* orthorhombic Si$_{5}$C (space group No. 44), neutral fluorine interstitial (F$_{i}$), 30-atom host supercell: DFT (r2SCAN) density of states within about 0.4 eV of the Fermi level 0.110 states/eV per atom
* orthorhombic tridymite (SiO$_{2}$) (space group No. 20), (110) slab, 13.1 Å thick film: HSE06@PBE theoretical smallest direct gap 3.947 eV [expt.: bulk SiO2 (P42/mnm): optical gap = 8.75 eV (single crystal, 290 K, optical absorption threshold)]
* rutile RhO$_{2}$, (100) slab, 4.5 Å thick film: SevenNet-l3i5 (machine-learned potential) surface energy 1.34 J/m2
* MoPt2-type VNi$_{2}$, (001) slab, 11.3 Å thick film: DFT-PBE work function 4.31 eV
* monoclinic InScAl$_{2}$O$_{6}$ (space group No. 14), (010) slab, 7.7 Å thick film: hybrid DFT (HSE06) theoretical smallest direct gap 4.010 eV
* tetragonal LuOs$_{2}$Si$_{2}$ (space group No. 139), (100) slab, 4.1 Å thick film: DFT-PBE work function 4.35 eV
* orthorhombic Pt$_{2}$GeSi (space group No. 26): DFT-PBE density of states within about 0.4 eV of the Fermi level 0.247 states/eV per atom
* ZrO2 (space group Pca21), (100) surface, 10.6 Å film: HSE06@PBE theoretical smallest direct gap 5.630 eV [expt.: bulk ZrO2 (monoclinic, P21/c): smallest direct gap = 5.3 eV (electron energy loss spectroscopy)]